Calculated properties

HfV2 (I4/mmm)
functional: DFT-r2SCAN
volume per atom: 17 Å3/atom
observed: HfV2 (Fd-3m): volume 16.80 Å³/atom (diffraction)

K4TlPu3O12 (I4/m, tetragonal)
functional: r2SCAN+U
formation energy per atom: -2.3 eV per atom